Task: estimate the MS2 result for a two-dimensional structure of HfZrVSe6.
Answer: work function φ 5.8 eV

Q: What does r2SCAN give for Cs3KF4 in Pm-3m?
A: The mean atomic volume is 26 Å³ per atom.

Q: What does RPBE give for Pd2Au3Sb2Si3 in P2/m?
A: The mean atomic volume is 20 Å³ per atom.

Task: estimate the r2SCAN result for a (010)-oriented HfZrTiN3 surface in Imm2 (6.7-Å-thick slab).
Answer: work function φ 2.2 eV

Task: estimate the PBEsol result for a neutral N interstitial in ScInN2 in P3m1 (36-atom cell).
Answer: max. displacement of host atoms 0.469 Å

Q: What does rev-vdW-DF2 give for a two-dimensional structure of Ni2SbPS6 in P31m (2L) (remark: doubtful)?
A: The work function φ is 5.5 eV.

Q: What does PET-OMAD-S (machine-learned potential) give for a neutral N vacancy (next to 6 W) in VW2N3 in P-6m2 (24-atom cell, from the pure elements)?
A: The formation energy E_f is 0.9 eV.

Q: What does PBEsol give for a (100)-oriented MgHg2 surface in I4/mmm (5.9-Å-thick slab)?
A: The work function φ is 4.0 eV.

Q: What does AM05 give for dhcp Co?
A: The electronic density of states near the Fermi level (within about 0.2 eV) is 0.913 states/eV per atom, the ⟨v_F⟩ is 3.232 10⁵ m/s, the spin polarization near the Fermi level is -61.99 % and the maximum atom-resolved spin moment is 1.578 μB.
In the lab, Co (phase not stated) shows an ordered moment of 1.71 μB (for Co, spin moment, 3d plus 4s, neutron diffraction).

Task: estimate the PET-MAD-S 1.6 (machine-learned potential) result for Si3CGe2 in Imm2.
Answer: enthalpy of formation 0.2 eV atom⁻¹

Task: estimate the PET-OMat-S (machine-learned potential) result for a (101)-oriented NaGaTe2 surface in I4/mcm (15.5-Å-thick slab).
Answer: surface formation energy 0.3 J/m2

Q: What does PBE give for Mg3ZnCdO5 in P2/m?
A: The mean atomic volume is 11 Å³ per atom.

Task: estimate the r2SCAN result for PtCuO2 in Pmna.
Answer: theoretical energy gap 0.0 eV

Q: What does PBE give for SrCaSn2O6 in Fm-3m?
A: The Debye temperature from elastic constants is 540.3 K.

Q: What does SevenNet-0+D3(BJ) (machine-learned potential) give for the point defect Se_Te⁰ in WMoSe3Te in P3m1 (24-atom supercell, referenced to the pure elements)?
A: The formation energy E_f is -0.9 eV.

Q: What does PBE give for the (100) surface of Ca2CuO2Cl2 in I4/mmm (3.8 Å film)?
A: The electronic density of states near the Fermi level (within about 0.2 eV) is 0.189 states/eV per atom.

Task: estimate the PBE result for the point defect V_P⁰ in ZnGePAs in R3m (supercell size: 28 atoms).
Answer: electronic density of states near the Fermi level (within about 0.4 eV) 0.269 states/eV per atom

Q: What does PBEsol give for the (110) surface of Si3C2Ge in C2221 (9.1 Å film)?
A: The ionization potential (IP) is 4.7 eV.

Q: What does PBEsol give for a (11-20)-oriented GeSiCSn surface in R3m (5.6-Å-thick slab)?
A: The average distance from each atom to its closest neighbor is 2.053 Å, the film thickness (nucleus to nucleus) is 4.729 Å and the minimum nearest-neighbour distance is 1.778 Å.

Q: What does r2SCAN+D3(BJ) give for a two-dimensional structure of ZrPtS2Se2 in Pm (2L) (remark: doubtful)?
A: The ionization potential (IP) is 5.5 eV.

Q: What does HSE06@PBE give for a two-dimensional structure of PbI2 in P63mc (1 monolayer)?
A: The theoretical energy gap is 3.3 eV.
In experiments on bulk PbI2 (4-layer polytype, P63mc), the band gap is 2.56 eV (4.2 K).

Task: estimate the PBEsol result for W substituting for Ta (site 1 of 2) in LaYTa2O8 in P2 (1 in 4) (remark: doubtful).
Answer: substitutional energy 3.6 eV

Task: estimate the PW91 result for a (001)-oriented ZrS surface in P4/nmm (21.4-Å-thick slab).
Answer: work function φ 3.3 eV

Task: estimate the PBEsol result for the (100) surface of orthorhombic PtSi in Pnma (16.8 Å film).
Answer: surface formation energy 1.7 J/m2

Q: What does PBEsol give for ZrN in I4/mmm (+3% biaxial strain in the (001) plane)?
A: The electronic density of states near the Fermi level (within about 0.4 eV) is 0.333 states/eV per atom.

Task: estimate the PBEsol result for the point defect Nb_Hf in HfZrGeTiO8 in I-4 (1 in every 4 substituted).
Answer: total magnetic moment per cell 1 μB

Q: What does PBEsol+D3(BJ) give for a (010)-oriented Ag2CuSn surface in P21/m (9.3-Å-thick slab)?
A: The work function φ is 4.6 eV.

Task: estimate the PBEsol result for a (11-20)-oriented delafossite CuGaO2 surface (5.9-Å-thick slab).
Answer: surface formation energy 1.0 J/m2

Task: estimate the PBE result for TiMoWNiGe8 in Pm.
Answer: ρ 8.226 g/cm³, average distance from each atom to its closest neighbor 2.573 Å, unit-cell edge length a 6.585 Å, b-axis length 3.505 Å, unit-cell parameter c 8.490 Å and conventional-cell β 94.81 deg

Task: estimate the PBEsol result for MnFeCoGa in F-43m.
Answer: electronic density of states near the Fermi level (within about 0.4 eV) 0.856 states/eV per atom, spin polarization near the Fermi level 72.78 % and maximum atom-resolved spin moment 2.447 μB

Q: What does LDA give for a (11-20)-oriented NaFeO2 surface in R-3m (7.1-Å-thick slab) (remark: doubtful)?
A: The electronic density of states near the Fermi level (within about 0.2 eV) is 0.704 states/eV per atom and the spin polarization near the Fermi level is -58.06 %.

Q: What does LAK give for the (110) surface of cubic BAs in F-43m (10.1 Å film)?
A: The ionization potential (IP) is 5.4 eV.